r²SCAN+SOC predicts that InGa3AlSb5 [R3m] (-1% biaxial strain in the (0001) plane) has a volume of 29.8 Å³/atom. PET-OMat-S (machine-learned potential) gives V2Zn2C [R-3m] a formation energy of -0.28 eV/atom. PET-OMat-S (machine-learned potential) predicts that Ga₂AlB₂N₅ [R3m] has a volume of 9.2 Å³/atom. DFT (PBEsol) gives CaAlNi₄ [F4̄3m] a density of states within about 0.2 eV of the Fermi level of 0.751 states/eV per atom, a shear modulus (Hill average) of 52.07 GPa, a Young's modulus (Hill average) of 139.0 GPa, an elastic constant C11 of 197.8 GPa, an elastic constant C12 of 110.8 GPa and an elastic constant C44 of 58.71 GPa. DFT (PBEsol) predicts that Cu₂In₂TeS₃ [C2] has a formation energy of -0.42 eV/atom. r2SCAN meta-GGA predicts that K₂MgGeSe₄ [I4̄2m] (biaxial ε_∥ = +1.2%, (110) plane) has a lattice constant a of 8.085 Å, a lattice constant c of 6.756 Å, a density of 3.693 g/cm³, a mean distance to the nearest neighbour of 2.663 Å, a shortest distance from Mg to its first shell of neighbours of 2.626 Å and a longest distance from Mg to its first shell of neighbours of 2.627 Å. DFT (PBEsol) predicts that BaSrSeSO₈ [P3m1] (biaxial ε_∥ = -0.5%, (101̄0) plane) has a volume of 17.5 Å³/atom. SG4 gives Au3AgCu2 [P4/mmm] a volume of 15.0 Å³/atom. DFT (PBEsol) predicts that V₂Ag₃Au₅ [Amm2] (remark: doubtful) has a shear modulus (Hill average) of 40.07 GPa, a Young's modulus (Hill average) of 110.4 GPa, a largest spin moment on one atom of 1.331 μB, a Poisson's ratio (Hill average) of 0.378, a longitudinal speed of sound in a polycrystal of 3.755 km/s and a transverse speed of sound in a polycrystal of 1.663 km/s. SevenNet-0 (machine-learned potential) gives SrPbCl₄ [P4/mmm] (remark: without LO-TO splitting) a highest zone-center phonon frequency of 175 cm-1. HSE06 hybrid DFT gives B₅N₃AsP [Amm2] a formation energy of -0.39 eV/atom. r2SCAN meta-GGA gives PtPdCoNi₃ [R3m] a volume of 12.2 Å³/atom. DFT (PBEsol) gives Ta4FeCo [I422] a density of states within about 0.2 eV of the Fermi level of 1.006 states/eV per atom, a shear modulus (Hill average) of 70.91 GPa, a Young's modulus (Hill average) of 193.5 GPa, an elastic constant C11 of 344.6 GPa, an elastic constant C12 of 206.0 GPa and an elastic constant C13 of 168.1 GPa. HSE06 hybrid DFT predicts that NaBa₄AgC₂O₁₀ [I4̄2m] (under 12 GPa) has a calculated band gap of 3.87 eV. DFT (PBEsol) predicts that barium orthosilicate [I4/mmm] (remark: without LO-TO splitting) has a highest zone-center phonon frequency of 671 cm-1. As measured, Ba2SiO4 (Pnma) has a highest zone-centre phonon of 910 cm⁻¹ (powder, Raman). evGW@r²SCAN predicts that cadmium metasilicate [Ibam] has a calculated band gap of 5.44 eV. When CdSiO3 (P21/c) is measured, the band gap is 5.1 eV (powder, 10 K, synchrotron UV-VUV luminescence excitation edge). DFT (PBEsol) predicts that Mo2IrRh [I4/mmm] has an elastic constant C13 of 218.1 GPa, an elastic constant C33 of 537.2 GPa, an elastic constant C44 of 224.2 GPa, a Drude plasma energy (mean over directions) of 7.416 eV, a Drude plasma energy (in the basal plane) of 7.632 eV and a Drude plasma energy (along c) of 6.965 eV. r2SCAN meta-GGA predicts that TiGeO4 [I-4m2] (-2% biaxial strain in the (001) plane) has a volume of 10.9 Å³/atom. DFT (PBEsol) predicts that HfTi2Pt9 [P-3m1] has a volume of 15.2 Å³/atom. r²SCAN+D4 predicts that KLiCdO₂ [P3m1] (remark: doubtful: it includes the strain energy of another functional's geometry) has a formation energy of -1.51 eV/atom. DFT (PBEsol) gives Ga5AlN6 [P3m1] a lowest optical phonon at the zone centre (negative if imaginary) of 75.90 cm⁻¹, a mean electronic relative permittivity of 5.721, a long-wavelength refractive index (mean over directions) of 2.392 and a birefringence (extraordinary less ordinary index) of -0.006. rev-vdW-DF2 predicts that CsKAgSb [P2₁/m] has a volume of 37.9 Å³/atom. HSE06 hybrid DFT predicts that LaTaO4 [Cmc21] (-1.5% biaxial strain in the (100) plane) has a lowest optical phonon at the zone centre (negative if imaginary) of 43.20 cm⁻¹. DFT (PBEsol) gives CsTiO6I [P312] (-1% biaxial strain in the (0001) plane) a static dielectric constant of 10.1. TM predicts that In2BrCl [Pm] has a volume of 29.0 Å³/atom. HISS+SOC predicts that V₂Fe [P3̄m1] has a density of states within about 0.2 eV of the Fermi level of 0.212 states/eV per atom. r²SCAN+SOC predicts that LaTiIr₂Ga [I4̄m2] has a formation energy of -0.86 eV/atom. DFT (PBEsol) gives Sr₂Si₂As₃P [C2] a hole mass (harmonic mean over directions) of 0.274 m_e, a shear modulus (Hill average) of 21.73 GPa, a Young's modulus (Hill average) of 57.11 GPa, a highest zone-centre vibration of the computed cell of 463.3 cm⁻¹, an energy of mixing from SrSiAs2 and SrSiP2 in the I-42d structure of 1.453 meV/atom and a Poisson's ratio (Hill average) of 0.314. r2SCAN meta-GGA gives KBrCl2 [P63/mmc] a static dielectric constant of 6.1. DFT (PBEsol) gives CsIrSe₂ [R3m] a mean electron effective mass of 0.39 m_e. r2SCAN meta-GGA predicts that AgAlSiS₄ [I4̄] (biaxial ε_∥ = +0.5%, (001) plane) has a strain normal to the (001) plane of -0.649 %. DFT (PBEsol) predicts that Ca₂Mn₂Rh₂As₃P [C2] (remark: doubtful: it relaxed to a cell whose proportions differ from the given one's by over 8%) has a density of states within about 0.4 eV of the Fermi level of 0.578 states/eV per atom, a shear modulus (Hill average) of 61.86 GPa, a Young's modulus (Hill average) of 154.7 GPa, a highest zone-centre vibration of the computed cell of 410.7 cm⁻¹, an energy of mixing from CaMnRhP2 and CaMnRhAs2 in the I-4m2 structure of 0.766 meV/atom and a Poisson's ratio (Hill average) of 0.251.